DFT results

Crystal & Symmetry & System & Functional & Remark & Result & experiment \\
\hline
monoclinic FeCo$_4$Ni$_8$ & C2/m & P = 8 GPa & r2SCAN & - & atomic volume 10 A^3/atom & - \\
tetragonal TaAs & I4$_1$md & uniaxially strained by +2% along [100] & optPBE-vdW & - & atomic volume 18 A^3/atom & - \\
triclinic C$_{18}$H$_4$F$_4$N$_4$S$_4$ & P-1 & - & r²SCAN+D3(BJ) & doubtful & electron band mass 2.43 m0 & - \\
monoclinic SrMoWS$_6$ & C2/m & - & PET-OMAD-S (machine-learned potential) & - & shear sound speed (polycrystalline) 1.928 km/s; Debye temperature (elastic) 227.2 K & - \\
rhombohedral PN$_9$ & R-3 & - & HSE06+D3 & - & calculated bandgap energy 4.4 eV & - \\
VO & P-62m & - & r²SCAN+SOC & doubtful: the run may have ended in a false, metastable or unconverged electronic or spin state & density of electronic states g(E) within roughly 0.2 eV on either side of the Fermi level 0.759 states/eV per atom; largest local magnetic moment (spin contribution) 1.220 μ_B & - \\
tetragonal Li$_2$InICl$_2$ & I-42m & - & HSE06 & - & electron band mass 0.60 m0 & - \\
Pt2Pd5 & C2/m & - & optPBE-vdW & - & density of electronic states g(E) within roughly 0.2 eV on either side of the Fermi level 1.991 states/eV per atom & - \\
monoclinic HfCrNb$_2$C$_4$ & C2/m & collinear AFM, moments changing sign from one (010) plane to the next & r2SCAN & doubtful: it includes the strain energy of another functional's geometry & energy referenced to the state obtained from a ferromagnetic (FM) initial guess 28.38 meV per Cr atom & - \\
monoclinic C$_{10}$H$_8$I$_2$N$_2$Pt & C2/c & P = 6 GPa & rVV10 & - & atomic volume 10 A^3/atom & C10H8I2N2Pt (C2/c) at ambient pressure: volume 13.24 Å³/atom (295 K, diffraction) \\
rock-salt NaF & Fm-3m & (001) in-plane biaxial strain of -1.6% & PBEsol & - & softest optical mode frequency at q = 0 (negative if unstable) 225.4 cm⁻¹; ε$_∞$ (isotropic average) 1.889; long-wavelength refractive index n$_∞$ averaged over polarisation directions 1.374; Δn (n$_e$ − n$_o$) 0.004 & unstrained NaF (Fm-3m): electronic permittivity 1.74, refractive index 1.32 (average index) \\
orthorhombic Ti$_3$In$_5$ & Pmmm & - & r2SCAN & doubtful: it includes the strain energy of another functional's geometry & enthalpy of formation -0.2 eV per atom & - \\
monoclinic LaY$_2$Sc$_3$O$_9$ & Cm & - & mBJ & - & electron band mass 1.44 m0 & - \\
monoclinic BaSr$_2$Ca$_3$O$_6$ & C2 & - & r²SCAN+rVV10 & - & electron band mass 0.47 m0 & - \\
tetragonal PbS & I4/mmm & - & r²SCAN+rVV10 & - & ρ$_{calc}$ 7.564 g cm⁻³; mean distance to the closest neighbouring atom 2.971 Å; cell parameter a 4.205 Å; cell parameter along the c axis 5.942 Å; average Pb-site bond length (3 nearest neighbors) 2.972 Å & PbS (cubic, Fm-3m): density 7.6 g/cm³ (298 K) \\
Pb2ZnWO6 & I4/m & - & r2SCAN & - & enthalpy of formation -1.8 eV per atom & - \\
orthorhombic LaAlC & Cmcm & - & PET-MAD-S 1.6 (machine-learned potential) & - & atomic volume 18 A^3/atom & - \\
trigonal PbP$_2$O$_6$F$_2$ & P-3 & - & rev-vdW-DF2 & - & electron band mass 1.20 m0 & - \\
AlYCu2 & Fm-3m & - & PET-OMAD-S (machine-learned potential) & - & bulk elastic modulus 95 GPa & - \\
monoclinic SnReSe$_4$ & C2/m & - & rVV10 & - & magnetization M 0.2 μB/atom & - \\
hexagonal In$_3$NiAl$_3$Ge$_2$ & P-62m & - & MACE-MPA-0 (machine-learned potential) & - & enthalpy of formation 0.0 eV per atom & - \\
Ge4S3Te & Amm2 & - & SCAN & doubtful: the gap is so narrow that the bands may be inverted & electron band mass 0.18 m0 & - \\
rhombohedral MnIr$_3$O$_8$ & R-3m & uniaxially strained by +2% along [11-20] & MS-B86bl & - & density of electronic states g(E) within roughly 0.4 eV on either side of the Fermi level 0.648 states/eV per atom; DOS spin polarization near E$_F$ 4.56 %; largest local magnetic moment (spin contribution) 3.054 μ_B & - \\
NbRuCoAl & F-43m & - & WC & - & density of electronic states g(E) within roughly 0.2 eV on either side of the Fermi level 0.533 states/eV per atom; Fermi velocity averaged over the Fermi surface 2.862 10⁵ m/s; DOS spin polarization near E$_F$ 76.81 %; largest local magnetic moment (spin contribution) 0.842 μ_B & - \\
monoclinic C$_6$H$_6$INO & P2$_1$ & P = 1.5 GPa & r²SCAN+rVV10+SOC & - & harmonic mean of the directional hole effective masses 1.468 m0 & - \\
h-WO$_3$ & P6/mmm & - & GW (G0W0 from PBEsol) & - & calculated bandgap energy 1.3 eV & WO3 (hexagonal, P6/mmm): band gap 2.74 eV (nanostructure, UV-vis diffuse reflectance) \\
monoclinic BeZnSe$_2$ & Cm & - & HSE06 & - & ρ$_{calc}$ 4.815 g cm⁻³; mean distance to the closest neighbouring atom 2.287 Å & - \\
triclinic Sr$_2$Pb$_4$O$_4$BrCl$_3$ & P1 & (001) in-plane biaxial strain of -2% & GW (G0W0 from r²SCAN) & - & calculated bandgap energy 3.3 eV & - \\
rhombohedral CaBiSeS & R3m & - & r2SCAN & - & enthalpy of formation -1.1 eV per atom & - \\
tetragonal CrNi$_2$Al$_3$ & P4/mmm & - & PBEsol & not the ground state & reflectance R at λ = 589 nm 52.31 %; refractive index at 589 nm 2.376; 589 nm extinction coefficient 2.921; refractive index at 193 nm 1.829; 193 nm extinction coefficient 2.338 & - \\
orthorhombic HgCdZnSe$_3$ & Imm2 & - & r2SCAN & - & softest optical mode frequency at q = 0 (negative if unstable) 24.36 cm⁻¹ & - \\
Co7Ag & Fmm2 & +1% biaxial strain in the (001) plane & PBEsol & - & maximum first-shell Ag–neighbour separation r$_{max}$ 2.587 Å; ε$_{zz}$ (z normal to the (001) plane) -0.814 % & - \\